Crystal  Space group  System  experimental value  Method  Remark  Result
C$_{3}$HfSi$_{3}$Ta$_{5}$  Cm, monoclinic  -1% (001) biaxial strain  -  DFT (PBEsol)  -  maximum first-shell Si–neighbour separation r$_{max}$ 3.102 Å; ε$_{zz}$ (z normal to the (001) plane) 0.928 %
body-centered cubic vanadium metal  -  -  shear modulus = 46.7 GPa (A2), Young's modulus = 136 GPa, C11 = 228.7 GPa (bcc, 298 K), C12 = 119 GPa (single crystal, 300 K)  DFT (PBE)  -  DOS near E$_{F}$ (about ±0.2 eV) 1.789 states/eV per atom; average Fermi velocity 3.883 10⁵ m/s; arithmetic mean of the Voigt and Reuss shear moduli 41.34 GPa; Hill-averaged Young's modulus 115.2 GPa; elastic constant C$_{11}$ 263.8 GPa; elastic constant C$_{12}$ 138.8 GPa
BrGaS  Pmmn, orthorhombic  -  -  DFT (PBE)  -  average electron effective mass 0.66 m0
YAg4In  F-43m  -1% biaxial strain in the (001) plane  -  DFT-LDA  doubtful  DOS near E$_{F}$ (about ±0.2 eV) 0.080 states/eV per atom
intermetallic RuCo  P3m1, trigonal  -  -  DFT (PBEsol)  -  lattice constant a 2.614 Å; length of lattice vector c 16.14 Å; volumetric mass density 11.13 g/cm3; average nearest-neighbor distance 2.497 Å; shortest bond length from Co to its first coordination sphere 2.424 Å; maximum first-shell Co–neighbour separation r$_{max}$ 2.614 Å
iron orthoniobate (FeNbO$_{4}$)  Cmmm, orthorhombic  ferromagnetic (010) sheets with alternating magnetization  -  DFT (PBEsol)  -  net magnetization 0.00 Bohr magnetons per atom
ordered MgSe$_{0.75}$Te$_{0.25}$  P3m1, trigonal  -  -  r2SCAN meta-GGA  -  calculated band gap 2.33 eV
ordered Mg$_{0.5}$Zn$_{0.5}$Rh$_{2}$O$_{4}$  F$\bar{4}$3m, cubic  -  -  MACE-MPA-0 (machine-learned potential)  -  formation enthalpy -1.22 eV/atom
intermetallic Fe$_{3}$CoPt$_{3}$Ni$_{5}$  Pmm2, orthorhombic  -  -  DFT-LDA  -  DOS near E$_{F}$ (about ±0.4 eV) 0.961 states/eV per atom; spin polarization near E$_{F}$ -51.05 %; largest on-site spin moment 2.995 Bohr magnetons
MoVS2Se2  P-6m2  -  -  rev-vdW-DF2  -  DOS near E$_{F}$ (about ±0.2 eV) 0.274 states/eV per atom; spin polarization near E$_{F}$ -5.37 %; largest on-site spin moment 0.762 Bohr magnetons
ordered W$_{0.25}$Mo$_{0.75}$S$_{0.75}$Se$_{1.25}$  P3m1, trigonal  +3% shear deformation between [0001] and [1$\bar{1}$00]  -  DFT (PBE)  doubtful: the gap is so narrow that the bands may be inverted  average electron effective mass 0.62 m0
aluminum gallium nitride (AlGa$_{2}$N$_{3}$)  Cm, monoclinic  -  -  DFT (PBEsol)  -  volume 11.1 Å³/atom